DFT results

formula, space group, case, measured, theory, remark, result
full-Heusler AlFe2Nb, "Fm-3m, cubic", "+2% (110) biaxial strain, out-of-plane dimension fixed", -, GGA-PBEsol, -, E(ε) − E(0) 15.38 meV per atom; average of the two in-plane principal stresses (tension taken as positive) 9.909 GPa
Al2In3P4Sb, "Imm2, orthorhombic", -, -, PET-OMat-S (machine-learned potential), without LO-TO splitting, top zone-centre optical mode 392 cm^-1
Hf4IrAu, P4/mmm, "+3% uniaxial strain along [001], other dimensions held", -, HSE, without LO-TO splitting, top zone-centre optical mode 178 cm^-1
Mg3Ti4Al, P4/mmm, on the lattice of Mg3Sc4Al, -, optB86b-vdW, -, calculated energy gap 0.00 eV
delafossite CuLaO2, "R-3m, rhombohedral", +1% axial strain in the [11-20] direction, unstrained CuLaO2 (R-3m): volume 18.10 Å³/atom (diffraction), SCAN0, -, volume per atom 17.9 A^3/atom
Y2O2BrI, "P4mm, tetragonal", [110]–[001] shear strain: +4.5%, -, N12-SX, -, calculated energy gap 4.55 eV
HgMg3Se4, "Pm-3m, cubic", -, -, MS2, -, N(E) within ~0.4 eV of EF 0.108 states/eV per atom
Zr3Hf3Ge2Si, P-62m, -, -, GGA-PBEsol, -, stiffness matrix element C33 199.3 GPa; stiffness matrix element C44 94.97 GPa; max. Γ phonon freq. (computed cell) 421.1 cm^-1; polycrystalline Poisson's ratio ν (Hill average) 0.252; longitudinal sound velocity vl (polycrystalline) 5.123 km s⁻¹; transverse wave speed cT in a polycrystalline solid 2.951 km s⁻¹